SOGGA11-X predicts that Au on the Ge site (6-fold site) in post-titanite CaGe2O5 (1-in-8 replacement) has a calculated largest gap near EF of 3.853 eV, a calculated highest occupied to lowest unoccupied eigenvalue gap of 3.853 eV, a total spin magnetic moment of the cell of 1 μ_B and a largest local spin magnetic moment μ_spin of 0.368 μ_B. DD-PBE0 predicts that Hg on the Al site in CaTi2O4-type MgAl2O4 (1-in-12 replacement) has a calculated largest gap near EF of 4.085 eV, a calculated highest occupied to lowest unoccupied eigenvalue gap of 2.515 eV, a total spin magnetic moment of the cell of 1 μ_B and a largest local spin magnetic moment μ_spin of 0.271 μ_B. PBEsol0 predicts that V substituting for Mo in La2MoO6 (P21/c) (1 in 4) has a calculated largest gap near EF of 2.519 eV, a calculated highest occupied to lowest unoccupied eigenvalue gap of 1.696 eV, a total spin magnetic moment of the cell of 1 μ_B and a largest local spin magnetic moment μ_spin of 0.305 μ_B. Measurements on undoped La2MoO6 (I-42m) find a band gap of 3.65 eV (powder, absorption edge from reflection spectrum). BEEF-vdW gives Ir substituting for Cd in CdCN2 (R-3m) (1 in 8) a calculated largest gap near EF of 1.294 eV and a calculated highest occupied to lowest unoccupied eigenvalue gap of 0.000 eV. HSE06 hybrid DFT gives CuSeO4 (P-1, #2) a calculated largest gap near EF of 3.769 eV, a calculated highest occupied to lowest unoccupied eigenvalue gap of 3.769 eV and a largest local spin magnetic moment μ_spin of 0.782 μ_B. When CuSeO4 (Pnma) is measured, the ordered moment is 0.9 μB (for Cu, 7.2 K). r2SCAN+D3(BJ) gives a neutral vacancy on the I sublattice in ZrVI6 (P-31m, #162) (supercell of 24 atoms) (remark: not the ground state) a calculated largest gap near EF of 0.400 eV and a calculated highest occupied to lowest unoccupied eigenvalue gap of 0.366 eV. HISS predicts that Te on the Se site in a sheet of Ni2SeS3 (1-in-6 replacement) has a calculated largest gap near EF of 0.878 eV and a calculated highest occupied to lowest unoccupied eigenvalue gap of 0.878 eV. HSE06 hybrid DFT gives Cd4ZnTe5 (Cm) a calculated largest gap near EF of 1.585 eV and a calculated highest occupied to lowest unoccupied eigenvalue gap of 1.585 eV. Experimentally, Cd0.8Zn0.2Te (alloy, F-43m) has an optical gap of 1.57 eV (300 K, transmission cut-on energy, optical transmission). HSE06 hybrid DFT gives Rh on the Bi site (site 2 of 2) in GeBi4Te7 (P-3m1, #164) (1-in-16 replacement) a calculated largest gap near EF of 0.946 eV and a calculated highest occupied to lowest unoccupied eigenvalue gap of 0.946 eV. When undoped GeBi4Te7 (P-3m1) is measured, the band gap is 0.21 eV (electrical resistivity). GW (G0W0@r2SCAN) predicts that LiMnO2 (Fddd, #70) has a calculated largest gap near EF of 3.274 eV and a calculated highest occupied to lowest unoccupied eigenvalue gap of 3.274 eV. HSE06 hybrid DFT gives wurtzite BN a calculated largest gap near EF of 6.535 eV and a calculated highest occupied to lowest unoccupied eigenvalue gap of 6.535 eV. In experiments on BN (h-BN, P63/mmc), the band gap is 6.1 eV. r2SCAN0 predicts that CaSe2O5 (C2/c) has a calculated largest gap near EF of 6.044 eV and a calculated highest occupied to lowest unoccupied eigenvalue gap of 6.044 eV. DD-RSH-CAM predicts that Ni3V2O8 (Cmce) has a calculated largest gap near EF of 4.579 eV, a calculated highest occupied to lowest unoccupied eigenvalue gap of 4.579 eV and a largest local spin magnetic moment μ_spin of 1.829 μ_B. Experimentally, it has a band gap of 2.35 eV (Kagome staircase, commensurate antiferromagnetic state, single crystal, 1.6 K, optical absorption) and an ordered moment of 2.4 μB (single crystal, for Ni, 0.1 K, single-crystal neutron diffraction). AK13 gives Bi on the Se site (4-fold site) in CsYZnSe3 (Cmcm, #63) (1-in-18 replacement) a calculated largest gap near EF of 2.624 eV and a calculated highest occupied to lowest unoccupied eigenvalue gap of 0.000 eV. In the lab, undoped CsYZnSe3 (Cmcm) shows a band gap of 2.41 eV ((010) face, optical). HSE06 hybrid DFT predicts that Ce on the Sr site in Ruddlesden-Popper Sr2TiO4 (I4/mmm, #139) (1-in-10 replacement) has a calculated largest gap near EF of 2.260 eV and a calculated highest occupied to lowest unoccupied eigenvalue gap of 0.000 eV. Experiment gives Sr2TiO4 (I4/mmm) an optical gap of 3.46 eV (from a Tauc plot for an indirect gap, at an unstated temperature, by diffuse reflectance, on a powder). DFT (PBEsol) predicts that Ga on the Zn site (site 1 of 2) in MgZnO2 (Pmma, #51) (1-in-8 replacement) has a calculated largest gap near EF of 2.147 eV and a calculated highest occupied to lowest unoccupied eigenvalue gap of 0.000 eV. In the lab, MgZnO2 (alloy, P63mc) shows a band gap of 4.5 eV (film). AM05 predicts that a neutral vacancy on the Al sublattice (next to 4 As) in Al3As2Sb (P63mc, #186) (supercell of 48 atoms) (remark: doubtful: the moment doesn't fit the electron count, so bands are partly filled on this k-mesh) has a calculated largest gap near EF of 0.513 eV and a calculated highest occupied to lowest unoccupied eigenvalue gap of 0.000 eV. DD-RSH-CAM gives Co substituting for Fe in FeAsO4 (C2) (1 in 4) (remark: doubtful) a calculated largest gap near EF of 6.899 eV. HSE06 hybrid DFT gives Bi substituting for Ti in Ruddlesden–Popper Sr3Ti2O7 (I4/mmm) (1 in 8) a calculated largest gap near EF of 1.861 eV and a calculated highest occupied to lowest unoccupied eigenvalue gap of 0.000 eV. Experimentally, undoped Sr3Ti2O7 (I4/mmm) has a band gap of 3.22 eV (powder, photoelectrochemical photocurrent spectrum). r2SCAN meta-GGA predicts that Sc5In3N8 (Cmmm, #65) has a calculated largest gap near EF of 1.177 eV and a calculated highest occupied to lowest unoccupied eigenvalue gap of 1.177 eV. HSE06 hybrid DFT predicts that Ge substituting for In in Zn2InAl3O8 (R-3m) (1 in 4) has a calculated largest gap near EF of 4.304 eV and a calculated highest occupied to lowest unoccupied eigenvalue gap of 0.000 eV. AK13 predicts that Ta on the Sb site in Sb2Se2Te (R-3m, #166) (1-in-14 replacement) has a calculated largest gap near EF of 1.006 eV and a calculated highest occupied to lowest unoccupied eigenvalue gap of 0.000 eV. HSE06 hybrid DFT gives Ge on the As site (site 4 of 5) in InGa4As5 (Cm, #8) (1-in-15 replacement) a calculated largest gap near EF of 0.992 eV and a calculated highest occupied to lowest unoccupied eigenvalue gap of 0.000 eV. Measurements on Ga0.8In0.2As (alloy, F-43m) find a band gap of 1.13 eV (film, 300 K, direct, epitaxial single crystal on (100) GaAs, n = 1e17 to 1e18 cm-3, electroreflectance). DFT-LDA gives Ir substituting for Sn in Ca2SnO4 (Pbam) (1 in 4) a calculated largest gap near EF of 1.217 eV and a calculated highest occupied to lowest unoccupied eigenvalue gap of 0.000 eV. Measurements on undoped Ca2SnO4 (Pbam) find a band gap of 5.05 eV. GW (G0W0@r2SCAN) gives TeSe2 (C2) a calculated largest gap near EF of 1.192 eV and a calculated highest occupied to lowest unoccupied eigenvalue gap of 1.192 eV. DFT (PBEsol) gives a neutral B-on-Se antisite in a sheet of BSe (supercell of 36 atoms) a calculated largest gap near EF of 1.560 eV and a calculated highest occupied to lowest unoccupied eigenvalue gap of 0.000 eV. HSE06 hybrid DFT gives Ti on the Ag site (6-fold site) in Ag4TeO4S (P213, #198) (1-in-16 replacement) (remark: doubtful) a calculated largest gap near EF of 1.349 eV and a calculated highest occupied to lowest unoccupied eigenvalue gap of 1.349 eV. RS-DDH gives a neutral vacancy on the Sc sublattice (site 2 of 5) in YSc5AlN7 (Cm, #8) (supercell of 28 atoms) (remark: doubtful: the moment doesn't fit the electron count, so bands are partly filled on this k-mesh) a calculated largest gap near EF of 0.696 eV, a calculated highest occupied to lowest unoccupied eigenvalue gap of 0.000 eV, a total spin magnetic moment of the cell of 2.25 μ_B and a largest local spin magnetic moment μ_spin of 0.556 μ_B. DFT (PBEsol) predicts that a neutral Zr-on-Bi antisite (site 2 of 2) in CaBi2ZrO6 (R3, #146) (supercell of 30 atoms) (remark: doubtful) has a calculated largest gap near EF of 1.657 eV. B3LYP gives MgCd2SeTe2 (P1) a calculated largest gap near EF of 2.149 eV and a calculated highest occupied to lowest unoccupied eigenvalue gap of 2.149 eV. HSE06 hybrid DFT gives a neutral vacancy on the Ga sublattice (site 3 of 5) in InGa5PAs5 (Pm, #6) (supercell of 24 atoms) a calculated largest gap near EF of 0.929 eV and a calculated highest occupied to lowest unoccupied eigenvalue gap of 0.000 eV. HSE06 hybrid DFT predicts that Li substituting for Ag in AgAlO2 (Pna21) (1 in 8) has a calculated largest gap near EF of 2.536 eV and a calculated highest occupied to lowest unoccupied eigenvalue gap of 2.536 eV. In experiments on AgAlO2 (Pna21), the optical gap is 2.8 eV (give or take 0.1, at an unstated temperature, by diffuse reflectance, on a powder).